First-principles data

## Mo<sub>4</sub>S<sub>5</sub>SeTe<sub>2</sub> [Cm], two-dimensional structure, 1 monolayer
LDA results
energy of formation: -0.75 eV per atom

## IrCu [P-6m2], (11-20) surface, 4.0 Å film
GGA-PBEsol results
density of states within about 0.2 eV of the Fermi level: 1.112 states/eV per atom

## stishovite (silica), (110) surface, d<sub>slab</sub> = 11.9 Å
HSE06@PBE results
calculated smallest direct gap: 6.075 eV
lab value: bulk SiO2 (P42/mnm): optical gap = 8.75 eV (single crystal, 290 K, optical absorption threshold)

## orthorhombic palladium disulfide, two-dimensional structure, 1 monolayer
rVV10 results
cleavage energy: 0.48 J/m²

## bcc antimony
GGA-PBE results
remark: doubtful
density of states within about 0.4 eV of the Fermi level: 0.617 states/eV per atom

## MnNbAs<sub>2</sub>, thin film exposing the (10-10) face, about 9 Å thick, with bismuth in place of the outermost arsenic
GGA-PBEsol results
work function: 4.49 eV

## KIn<sub>2</sub>Ga<sub>2</sub>(100) surface [I4/mmm], d<sub>slab</sub> = 6.9 Å
r²SCAN results
remark: doubtful
density of states within about 0.2 eV of the Fermi level: 0.436 states/eV per atom

## CoAg [P4/nmm]
GGA-PBE results
density of states within about 0.2 eV of the Fermi level: 0.741 states/eV per atom
mean Fermi velocity: 3.923 10⁵ m/s
spin polarisation near the Fermi level: -57.36 %
largest spin moment on one atom: 1.661 μB

## BaAgAs(11-20) surface [P6<sub>3</sub>/mmc], d<sub>slab</sub> = 11.4 Å
GGA-PBEsol results
ionization potential: 3.55 eV

## Si<sub>5</sub>C<sub>4</sub>Ge [Cm]
PET-OMAD-S (machine-learned potential) results
energy of formation: -0.02 eV per atom

## zincblende gallium phosphide [F-43m]
PET-MAD-S 1.6+D3(BJ) (machine-learned potential) results
bulk modulus: 81 GPa
lab value: bulk modulus = 89 GPa (cubic)

## Li2PdO2 [Immm], F substituting for O, 1 in 18
GGA-PBE results
net spin moment of the cell: 1 μB
largest spin moment on one atom: 0.245 μB

## HfZrS<sub>4</sub> [P2/m]
HSE06@PBE results
calculated band gap: 1.61 eV

## Lu<sub>2</sub>IrAgBi<sub>2</sub> [R3m], V<sub>Ir</sub><sup>0</sup> defect, 24-atom supercell, referenced to the pure elements
r²SCAN+rVV10 results
remark: doubtful: it includes the strain energy of another functional's geometry
defect formation energy: 1.54 eV

## TiPtNiAl3 [Amm2]
GGA-PBEsol results
lattice constant a: 3.685 Å
lattice constant b: 3.880 Å
lattice constant c: 11.70 Å

## CoAu(110) surface [P4/mmm], d<sub>slab</sub> = 9.8 Å
GGA-PBEsol results
remark: doubtful: it includes the strain energy of another functional's geometry
surface energy: 1.71 J/m²

## MnNi2Si [Fm-3m], (110) surface, 8.1 Å film
GGA-PBE results
work function: 4.59 eV

## rutile-type zirconium dioxide, O<sub>i</sub><sup>0</sup> defect, O-rich case, periodic cell with 24 atoms
r²SCAN+rVV10 results
remark: doubtful: it includes the strain energy of another functional's geometry
defect formation energy: 1.18 eV

## Y<sub>4</sub>AsO<sub>4</sub>Cl [P2/m]
SevenNet-l3i5+D3(BJ) (machine-learned potential) results
shear modulus (Hill average): 45.76 GPa
Young's modulus (Hill average): 120.0 GPa
Poisson's ratio (Hill average): 0.312

## wurtzite aluminum arsenide
GGA-PBE results
volume: 23.6 Å³ per atom
lab value: AlAs (F-43m): volume = 22.67 Å³/atom (diffraction)

## Sr<sub>2</sub>HfZrN<sub>4</sub>(010) surface [C2/m], d<sub>slab</sub> = 8.3 Å
LDA results
remark: doubtful: it includes the strain energy of another functional's geometry
surface energy: 2.02 J/m²

## Sn<sub>2</sub>S<sub>3</sub>Te [Ima2], Bi<sub>Sn</sub> defect (next to 4 S and 2 Te), x_Bi = 25%
GGA-PBEsol results
density of states within about 0.4 eV of the Fermi level: 0.283 states/eV per atom

## CoCuAl(110) surface [I4mm], d<sub>slab</sub> = 8.0 Å
r²SCAN results
density of states within about 0.2 eV of the Fermi level: 0.616 states/eV per atom

## Ta<sub>2</sub>O<sub>5</sub> (tantala) [Cmmm], (110) surface, d<sub>slab</sub> = 3.7 Å
GGA-PBEsol results
electron affinity: 3.96 eV
lab value: Ta2O5 (phase not stated): electron affinity = 3.2 eV